{"formula": "In2SeS", "sg": "P3m1", "case": "free-standing 2D crystal, thickness of 2 layers", "xc": "PBE+D3(BJ)", "mean distance to the nearest neighbour [Å]": 2.593, "height between the outermost atoms [Å]": 13.38, "mean spacing of the layers [Å]": 8.020}
{"formula": "cadmium mercury sulfide CdHgS2", "sg": "P3m1", "case": "(11-20) slab, d_slab = 6.2 Å", "xc": "GGA-PBEsol", "calculated band gap [eV]": 1.66}
{"formula": "ZnS", "sg": "Cm", "xc": "GGA-PBE", "calculated widest gap near the Fermi level [eV]": 2.176, "calculated gap between filled and empty levels [eV]": 2.176, "experiment": "ZnS (sphalerite, F-43m): band gap = 3.54 eV (298 K)"}
{"formula": "magnesium cadmium zinc oxide MgCdZn2O4", "sg": "P3m1", "case": "(11-20) slab, d_slab = 6.7 Å", "xc": "GGA-PBE", "electron affinity [eV]": 4.43}
{"formula": "titanium", "case": "thin (10-10)-oriented layer, approximately 11 Å thick", "xc": "WC", "density of states within about 0.2 eV of the Fermi level [states/eV per atom]": 1.335}
{"formula": "Ge2CO2", "sg": "I-4m2", "xc": "PBE0@PBE", "calculated band gap [eV]": 3.57}
{"formula": "In2PSb", "sg": "R3m", "case": "Pb-on-In substitution (next to 1 P and 3 Sb), 1 of 14 replaced", "xc": "GGA-PBEsol", "lattice constant a [Å]": 4.395, "lattice constant c [Å]": 21.73, "mean distance from the doped site to its 4 nearest neighbours [Å]": 2.817, "change in volume per atom [%]": 1.434}
{"formula": "indium gallium arsenide In3Ga2As5", "sg": "Cm", "case": "(010) slab, d_slab = 8.5 Å", "xc": "GGA-PBE", "electron affinity [eV]": 4.03}
{"formula": "Pd2Si", "sg": "P-62m", "xc": "r²SCAN", "density of states within about 0.2 eV of the Fermi level [states/eV per atom]": 0.214}
{"formula": "lithium calcium manganese nitride Li3CaMnN3", "sg": "R-3", "case": "Cu-on-Ca substitution, 1 of 4 replaced", "xc": "GGA-PBE", "remark": "doubtful: the moment doesn't fit the electron count, so bands are partly filled on this k-mesh", "calculated widest gap near the Fermi level [eV]": 0.591, "calculated gap between filled and empty levels [eV]": 0.000, "experiment": "undoped Li3CaMnN3 (R-3): band gap = 1.19 eV (powder, diffuse reflectance)"}
{"formula": "BN", "case": "sheet", "xc": "CHGNet 0.3.0 (machine-learned potential)", "mean in-plane Young's modulus of the sheet [N/m]": 211.4}
{"formula": "Ge3Si", "sg": "C2/m", "case": "In-on-Si substitution, (11-20)-oriented, in-plane biaxial strain of +1%, 1 of 8 sites doped", "xc": "DFT-LDA", "lattice constant a [Å]": 6.866, "lattice constant b [Å]": 3.925, "lattice constant c [Å]": 13.07, "mean distance from the doped site to its 4 nearest neighbours [Å]": 2.530, "change in volume per atom [%]": 0.452}